## Fe1 S6 Ti3 (P-31c)
DFT-r2SCAN results
heat of formation: -1.3 eV atom⁻¹

## Sc6Sn2O (P-3m1)
DFT-r2SCAN results
remark: the magnetic order is undecided
largest local moment: 0.36 μ_B
magnetization: 0.32 T
magnitude of the spin polarisation of the Fermi-level density of states: 1 %
ferromagnetic stabilization energy relative to the lowest competing magnetic order: 4 meV per magnetic atom

## Se4 Sn1 Zr1 (Imm2)
r2SCAN+rVV10 results
theoretical density: 5.49 g/cm^3
E_compound − E_competing phases: 58 meV/atom
cohesive energy: 4.32 eV atom⁻¹

## rhombohedral LaAlO3, gap: HSE06, wavelength: 589, thickness: 500
r2SCAN with independent particles and HSE06's gap results
variation of the optical absorption onset with polarisation: 0.08 eV
absorption coefficient at 589 nm: 0.00 per μm
photovoltaic efficiency limit for an absorber thickness of 500 nm: 0.0 %
ion-clamped dielectric constant within the independent-particle approximation (IPA): 4.07
Abbe value: 47.4
expt.: electronic permittivity = 4.51 (perovskite, single crystal, FTIR reflectivity with factorized TO-LO fit)

## Cu1 Fe1 O3 (R-3), double counting: fixed, bands: pbesol, kelvin: 600, wavelength: 633
PBEsol+DMFT at 600 K with no U on the anions and a fixed double counting, paramagnetic results
remark: as a metal, which may be false
DMFT energy of the lowest plasmon for the most conductive or the average polarisation: 6.42 eV

## Sr2PtZn3 (Cm)
DFT-r2SCAN results
elastic shear modulus: 14 GPa
Young's modulus: 38 GPa

## Ca1 Hg5 In2 (I4/mmm), (001) facet
DFT-r2SCAN results
E_surf: 0.5 J/m2

## Co4 Fe3 Ge1 (P4/mmm)
Meep, on r2SCAN results
wire-grid PER at 248 nm: 20.7 dB
transmission of the wire grid at 248 nm: 44 %

## N3 W1 Y1 (C2/c)
r2SCAN, without spin-orbit coupling, over all directions results
conduction-band effective mass: 1.83 m_e

## In3 Nb1 Ti4 (P4/mmm)
DFT-r2SCAN results
net transport spin polarization along the majority-spin direction: 0.00 %
lowest Drude plasma frequency in any crystal direction: 1.88 eV
intraband plasma frequency maximised over crystal directions: 2.20 eV
product of bulk resistivity and electron mean free path: 33.4 10⁻¹⁶ Ω m²
resistivity times electron mean free path along the axis where the product is smallest: 27.0 10⁻¹⁶ Ω m²
product of bulk resistivity and mean free path along the least favourable axis: 37.9 10⁻¹⁶ Ω m²

## Ag6 In2 Mg1 (P42/mnm)
DFT-r2SCAN results
net transport spin polarization along the majority-spin direction: 0.00 %
lowest Drude plasma frequency in any crystal direction: 6.95 eV
intraband plasma frequency maximised over crystal directions: 7.10 eV
product of bulk resistivity and electron mean free path: 11.7 10⁻¹⁶ Ω m²
resistivity times electron mean free path along the axis where the product is smallest: 11.6 10⁻¹⁶ Ω m²
product of bulk resistivity and mean free path along the least favourable axis: 12.1 10⁻¹⁶ Ω m²

## Al1 B2 W2 (P4/mbm), (201) facet
DFT-r2SCAN results
E_surf: 2.7 J/m2